According to LDA, PbSiGe2 (space group P-4m2) has a formation energy of 0.20 eV per atom. According to LDA, sphalerite zinc telluride has a formation energy of -0.43 eV per atom. As measured, it has a formation enthalpy of -120 kJ/mol (298 K, thermochemical tables).